First-principles data

- GaBAsSb [R3m, no. 160]: MACE-MPA-0 (machine-learned potential) elastic constant C44 32.22 GPa, Voigt-Reuss-Hill Poisson ratio ν_VRH 0.285, Vickers hardness H_V from an empirical formula 5.460 GPa, longitudinal wave speed c_L in a polycrystal 4.679 km/s, polycrystalline transverse sound velocity 2.567 km/s, Debye temperature from elastic constants 308.9 K
- O3-NaRhO2 [R-3m, no. 166]: PET-OMAD-S (machine-learned potential) elastic constant C44 59.31 GPa, Voigt-Reuss-Hill Poisson ratio ν_VRH 0.270, longitudinal wave speed c_L in a polycrystal 5.925 km/s, polycrystalline transverse sound velocity 3.326 km/s, Debye temperature from elastic constants 499.4 K
- Ga2AlP2Sb [I-4m2, no. 119]: PET-OMat-S (machine-learned potential) elastic constant C44 47.22 GPa, Voigt-Reuss-Hill Poisson ratio ν_VRH 0.256, Vickers hardness H_V from an empirical formula 5.648 GPa, longitudinal wave speed c_L in a polycrystal 5.276 km/s, polycrystalline transverse sound velocity 3.021 km/s, Debye temperature from elastic constants 348.2 K
- B3N2P [I-4m2, no. 119]: MACE-MPA-0+D3(BJ) (machine-learned potential) (remark: doubtful: it relaxed to a cell whose proportions differ from the given one's by over 8%) elastic constant C44 165.7 GPa, Voigt-Reuss-Hill Poisson ratio ν_VRH 0.257, Vickers hardness H_V from an empirical formula 20.70 GPa, longitudinal wave speed c_L in a polycrystal 11.11 km/s, polycrystalline transverse sound velocity 6.355 km/s, Debye temperature from elastic constants 1076 K
- AlB2N2P [I-4m2, no. 119]: SevenNet-0 (machine-learned potential) (remark: doubtful: it relaxed to a cell whose proportions differ from the given one's by over 8%) elastic constant C44 89.75 GPa, Voigt-Reuss-Hill Poisson ratio ν_VRH 0.312, Vickers hardness H_V from an empirical formula 12.59 GPa, longitudinal wave speed c_L in a polycrystal 9.639 km/s, polycrystalline transverse sound velocity 5.035 km/s, Debye temperature from elastic constants 804.6 K
- body-centered cubic vanadium, at a pressure of 12 GPa: PBEsol elastic constant C44 20.91 GPa, Voigt-Reuss-Hill Poisson ratio ν_VRH 0.426, longitudinal wave speed c_L in a polycrystal 6.503 km/s, polycrystalline transverse sound velocity 2.336 km/s, Debye temperature from elastic constants 342.5 K [experiment: V (Im-3m) at ambient pressure: Poisson's ratio = 0.36 (commercial-purity metal), Debye temperature = 380 K (compiled low-temperature limit); V (bcc, Im-3m) at ambient pressure: C44 = 43 GPa (single crystal, 300 K, adiabatic), longitudinal speed of sound = 6000 m/s, transverse speed of sound = 2805 m/s (polycrystal)]
- Ru2IrNi [P-6m2]: PET-OMAD-S (machine-learned potential) elastic constant C44 114.7 GPa, Voigt-Reuss-Hill Poisson ratio ν_VRH 0.292, longitudinal wave speed c_L in a polycrystal 5.846 km/s, polycrystalline transverse sound velocity 3.170 km/s, Debye temperature from elastic constants 448.8 K
- rock-salt magnesium selenide: PBEsol elastic constant C44 43.14 GPa, Voigt-Reuss-Hill Poisson ratio ν_VRH 0.223, longitudinal wave speed c_L in a polycrystal 5.427 km/s, polycrystalline transverse sound velocity 3.241 km/s, Debye temperature from elastic constants 392.1 K
- CsYTe2 [R-3m]: PET-OMAD-S (machine-learned potential) elastic constant C44 20.34 GPa, Voigt-Reuss-Hill Poisson ratio ν_VRH 0.253, longitudinal wave speed c_L in a polycrystal 3.101 km/s, polycrystalline transverse sound velocity 1.783 km/s, Debye temperature from elastic constants 175.8 K
- HgZn2SSe2 [I-4m2, no. 119]: PET-OMat-S (machine-learned potential) elastic constant C44 34.19 GPa, Voigt-Reuss-Hill Poisson ratio ν_VRH 0.308, longitudinal wave speed c_L in a polycrystal 3.823 km/s, polycrystalline transverse sound velocity 2.015 km/s, Debye temperature from elastic constants 230.7 K
- BaCa2Sb2 [P-3m1]: PET-MAD-S 1.6 (machine-learned potential) elastic constant C44 24.86 GPa, Voigt-Reuss-Hill Poisson ratio ν_VRH 0.242, longitudinal wave speed c_L in a polycrystal 3.783 km/s, polycrystalline transverse sound velocity 2.205 km/s, Debye temperature from elastic constants 214.7 K
- Hf2TiC3 [P-3m1, no. 164]: PET-MAD-S 1.6 (machine-learned potential) elastic constant C44 185.6 GPa, Voigt-Reuss-Hill Poisson ratio ν_VRH 0.184, longitudinal wave speed c_L in a polycrystal 6.643 km/s, polycrystalline transverse sound velocity 4.133 km/s, Debye temperature from elastic constants 596.5 K
- Li2AuSn [F-43m, no. 216], at a pressure of 4 GPa: PBEsol elastic constant C44 59.33 GPa, Voigt-Reuss-Hill Poisson ratio ν_VRH 0.337
- MoAl2 [P6/mmm, no. 191]: MACE-MPA-0 (machine-learned potential) elastic constant C44 47.20 GPa, Voigt-Reuss-Hill Poisson ratio ν_VRH 0.344, longitudinal wave speed c_L in a polycrystal 6.518 km/s, polycrystalline transverse sound velocity 3.175 km/s, Debye temperature from elastic constants 430.4 K
- Ti2AlB [P6_3/mmc, no. 194]: MACE-MPA-0 (machine-learned potential) elastic constant C44 79.92 GPa, Voigt-Reuss-Hill Poisson ratio ν_VRH 0.300, longitudinal wave speed c_L in a polycrystal 6.913 km/s, polycrystalline transverse sound velocity 3.694 km/s, Debye temperature from elastic constants 502.3 K
- cubic zirconium monoboride: PBEsol elastic constant C44 55.39 GPa, Voigt-Reuss-Hill Poisson ratio ν_VRH 0.282, longitudinal wave speed c_L in a polycrystal 6.963 km/s, polycrystalline transverse sound velocity 3.838 km/s, Debye temperature from elastic constants 523.5 K
- zinc-blende AlP [F-43m], at 6 GPa: PBEsol elastic constant C44 60.37 GPa, Voigt-Reuss-Hill Poisson ratio ν_VRH 0.321, longitudinal wave speed c_L in a polycrystal 8.258 km/s, polycrystalline transverse sound velocity 4.242 km/s, Debye temperature from elastic constants 528.0 K [experiment: AlP (F-43m) at ambient pressure: Debye temperature = 687 K (300 K)]
- InAl2PAs2 [I-4m2, no. 119]: GFN1-xTB (tight binding) elastic constant C44 14.25 GPa, Voigt-Reuss-Hill Poisson ratio ν_VRH 0.378, Vickers hardness H_V from an empirical formula 2.607 GPa, longitudinal wave speed c_L in a polycrystal 4.594 km/s, polycrystalline transverse sound velocity 2.037 km/s, Debye temperature from elastic constants 239.8 K
- Ta2RuPt [I4/mmm, no. 139]: PET-OMAD-S (machine-learned potential) elastic constant C44 105.9 GPa, Voigt-Reuss-Hill Poisson ratio ν_VRH 0.349
- YHg [Pm-3m, no. 221]: PBEsol elastic constant C44 39.69 GPa, Voigt-Reuss-Hill Poisson ratio ν_VRH 0.330, longitudinal wave speed c_L in a polycrystal 3.391 km/s, polycrystalline transverse sound velocity 1.708 km/s, Debye temperature from elastic constants 195.9 K
- AuCu3-type Pd3Mg: PBEsol elastic constant C44 75.35 GPa, Voigt-Reuss-Hill Poisson ratio ν_VRH 0.355, longitudinal wave speed c_L in a polycrystal 4.768 km/s, polycrystalline transverse sound velocity 2.262 km/s, Debye temperature from elastic constants 307.9 K
- MgZnSSe [R3m, no. 160]: PET-OMAD-S (machine-learned potential) elastic constant C44 17.37 GPa, Voigt-Reuss-Hill Poisson ratio ν_VRH 0.333, longitudinal wave speed c_L in a polycrystal 4.815 km/s, polycrystalline transverse sound velocity 2.407 km/s, Debye temperature from elastic constants 285.1 K
- ZrRuCoSi2 [I-4m2, no. 119]: SevenNet-0 (machine-learned potential) elastic constant C44 46.42 GPa, Voigt-Reuss-Hill Poisson ratio ν_VRH 0.374, longitudinal wave speed c_L in a polycrystal 5.933 km/s, polycrystalline transverse sound velocity 2.661 km/s, Debye temperature from elastic constants 364.9 K
- Ge3Si [P-4m2, no. 115], [001] axis strained uniaxially by +4.5%: PBEsol elastic constant C44 60.01 GPa, strain energy 14.08 meV/atom, applied uniaxial stress (σ > 0 for tension) 4.699 GPa, Voigt-Reuss-Hill Poisson ratio ν_VRH 0.195, longitudinal wave speed c_L in a polycrystal 5.466 km/s, polycrystalline transverse sound velocity 3.363 km/s